Simulation summary

At the HSE06@PBE level, Cd$_{2}$ZnSeTe$_{2}$ in No. 156 (-0.75% (0001) biaxial strain) shows a computed smallest valence-to-conduction band gap at the same k-point of 1.122 eV.

At the DFT-PBEsol level, L12 NbRu3 in Pm-3m shows a lattice parameter along the a axis of 3.848 Å, a theoretical density of 11.54 g/cm^3, a mean nearest-neighbour distance of 2.721 Å, a min. Ru–1NN distance of 2.721 Å and a largest Ru–ligand distance in the first coordination shell of 2.721 Å.

According to MS2, MnBr$_{2}$ (manganese dibromide) in No. 12 (remark: doubtful) has a conduction-band effective mass of 1.81 m_e.

According to LAK, Mn$_{3}$Sn in No. 194 (remark: doubtful) has a density of states within about 0.2 eV of the Fermi energy of 0.649 states/eV per atom and a spin polarization P close to the Fermi level of -33.01 %.

At the r2SCAN+rVV10 level, YAlO$_{3}$ (yttrium monoaluminate) in No. 156 shows a conduction-band effective mass of 0.41 m_e.

At the optB86b-vdW level, a two-dimensional structure of ordered In$_{0.5}$Ga$_{0.5}$S (both in-plane lattice constants changed by +0.5%) shows a conduction-band effective mass of 0.22 m_e.

According to DFT-PBEsol, Co$_{2}$PtPdSi$_{2}$ in No. 115 has a volume of 13.5 Å3/atom.

Experimentally, LaScO3 (Pnma) has a band gap of 6.0 eV (onset of optical conductivity). According to DFT-PBEsol, LaScO3 in P3m1 has a computed E$_{gap}$ of 3.43 eV.

According to PBEsol0, Cd$_{2}$Ti$_{2}$P$_{3}$Cl$_{3}$ in No. 12 has a computed smallest valence-to-conduction band gap at the same k-point of 1.830 eV.

According to MACE-MPA-0 (machine-learned potential), BaSnTe$_{2}$ in No. 166 has a volume of 38.4 Å3/atom.

According to WC, ordered Ta$_{0.5}$Nb$_{0.5}$N in No. 156 has a density of states within about 0.2 eV of the Fermi energy of 0.251 states/eV per atom and an avg. Fermi velocity v$_{F}$ of 3.314 10⁵ m/s.

As measured, unstrained Cr3AlB4 (Pmmm) has a volume of 8.83 Å³/atom (diffraction). At the DFT-PBEsol level, Cr3AlB4 in Pmmm (+1.5% uniaxial strain along [010]) shows a volume of 8.6 Å3/atom.

According to DFT-PBEsol, ordered Hf$_{0.2}$Zr$_{0.8}$O$_{2}$ in No. 87 (+0.75% (001) biaxial strain) has a m$_{h}$* (harmonic average over directions) of 0.695 m_e, an energy difference ΔE with respect to the unstrained lattice of 2.097 meV/atom and an average in-plane stress (σ$_{xx}$ + σ$_{yy}$)/2 (tensile > 0) of 4.558 GPa.

When unstrained LaSn3 (Pm-3m) is measured, the volume is 27.34 Å³/atom (diffraction). According to PET-MAD-S 1.6 (machine-learned potential), AuCu3-type lanthanum tristannide (+1.5% strain applied along the [001] axis) has a volume of 27.3 Å3/atom.

According to PBE+D3(BJ), ordered NiS$_{0.5}$Se$_{0.5}$ in No. 99 has a density of states within about 0.2 eV of the Fermi energy of 1.139 states/eV per atom and an avg. Fermi velocity v$_{F}$ of 3.184 10⁵ m/s.

In the lab, Cu (Fm-3m) shows a volume of 11.83 Å³/atom (diffraction). At the SevenNet-l3i5 (machine-learned potential) level, Cu (copper) in No. 225 shows a volume of 11.8 Å3/atom.

At the DFT-PBEsol level, Bi$_{2}$O$_{2}$Se (bismuth oxyselenide) in No. 139 (remark: without LO-TO splitting) shows an ω$_{max}$(Γ) of 433 cm^-1.

Experimentally, GaN (Fm-3m) has a bulk modulus of 208 GPa (NaCl type, high-pressure phase, equation-of-state fit, high-pressure X-ray diffraction). At the SevenNet-0 (machine-learned potential) level, B1 gallium(III) nitride shows a compression modulus of 244 GPa.

At the PET-OMAD-S+D3(BJ) (machine-learned potential) level, Bi6Te5Se in P3m1 shows a volume of 30.9 Å3/atom.

At the GFN1-xTB (tight binding) level, ordered Hf$_{0.25}$Ti$_{0.25}$Zr$_{0.5}$S$_{2}$ in No. 21 (remark: doubtful) shows a conduction-band effective mass of 4.88 m_e.

At the DFT-PBE level, PbCaZr2O6 in P4/mmm (remark: doubtful) shows a m$_{h}$* (harmonic average over directions) of 1.867 m_e.

According to DFT-PBEsol, RuCo2Ni2Si10 in I4mm has a volume of 13.1 Å3/atom.

According to DFT-PBE, RuCo in No. 221 (remark: doubtful: it includes the strain energy of another functional's geometry) has an energy per atom referenced to the P3m1 structure of 214.2 meV/atom.

According to PBE0, CuAgAl$_{2}$Se$_{4}$ in No. 82 (+2% biaxial strain in (001), no Poisson relaxation) has a computed smallest valence-to-conduction band gap at the same k-point of 2.694 eV.